First-principles data

Experimentally, Na3PS4 (P-421c) has a band gap of 4.05 eV (powder, UV-vis diffuse reflectance).
Q: What does GGA-PBE give for Na3PS4 in I-43m?
A: The calculated smallest direct gap is 2.221 eV.